At the PBEsol level, the (110) surface of BaCu4P2 (space group C2/m) (7.6 Å film) shows a work function of 4.49 eV. According to r²SCAN, Mo2Pd3(110) (space group I4/mmm) (7.7 Å film) has a work function of 4.56 eV. According to HSE06, MnAlSi(001) (space group P4/nmm) (5.7 Å film) (remark: doubtful) has a work function of 4.42 eV. According to r2SCAN+rVV10, NiPS(100) (space group Pca2_1) (10.9 Å film) has a work function of 5.27 eV. According to r²SCAN, the (010) surface of PtNi2Ag3O6 (space group C2/m) (13.5 Å film) has a work function of 5.24 eV. According to r2SCAN+SOC, CaYAuGe(110) (space group F-43m) (7.5 Å film) has a work function of 3.46 eV. According to r2SCAN+SOC, AgAuCuSn(010) (space group P2_1/m) (9.0 Å film) has a work function of 4.54 eV. At the LDA level, a 2D form of TaCoTe2 (space group P2_1/c) (2 layers) shows a work function of 4.56 eV. At the r2SCAN+SOC level, LuPb2(100) (space group I4/mmm) (5.8 Å film) shows a work function of 3.35 eV. At the r2SCAN+SOC level, Ti5Ge(100) (space group Cmmm) (5.8 Å film) shows a work function of 3.89 eV. According to LDA, VMoMnFeAl(11-20) (space group R3m) (6.1 Å film) has a work function of 5.08 eV. According to HSE06, the (110) surface of RhAuGa3 (space group C2/m) (13.1 Å film) has a work function of 4.55 eV. According to r²SCAN, TiPdP(001) (space group Pnma) (14.6 Å film) has a work function of 3.88 eV. At the r²SCAN level, Ti2Ga(001) (space group Cmcm) (9.1 Å film) shows a work function of 4.35 eV. In experiments on FeSi2 (Cmce), the work function is 4.7 eV (film, ultraviolet photoelectron spectroscopy). At the LDA level, tetragonal iron disilicide(001) (10.2 Å film) shows a work function of 5.64 eV. At the PBEsol level, tantalum diarsenide(100) (space group I4/mmm) (10.2 Å film) shows a work function of 4.40 eV. At the PBEsol level, the (100) surface of BaCaLa (space group P4/nmm) (3.9 Å film) (remark: doubtful: a label or description may not fit the structure that was computed) shows a work function of 2.49 eV. At the HSE06 level, a (100) surface slab of Ti6RuFe (about 11 Å thick ({110} on the underlying tetragonal axes), with Mn for the outermost Fe) shows a work function of 4.27 eV. At the r²SCAN level, Mg3Y3Pd2Au(10-10) (space group P-62m) (6.4 Å film) shows a work function of 3.09 eV. According to r²SCAN, LaAuGe(11-20) (space group P-6m2) (4.4 Å film) has a work function of 3.64 eV. At the BEEF-vdW level, a (100) surface slab of Ba2In3Bi2 (about 12 Å thick (on the ordered crystal's own axes)) shows a work function of 3.48 eV. At the r2SCAN+SOC level, W2Mo(110) (space group I4/mmm) (11.1 Å film) shows a work function of 4.75 eV. According to rVV10, a (11-20) surface slab of CuO2Br (about 9 Å thick (on the ordered crystal's own axes), with Ag for the outermost Cu) has a work function of 5.58 eV. According to HSEsol, YRhAl4Ge2(11-20) (space group R-3m) (10.2 Å film) has a work function of 4.19 eV.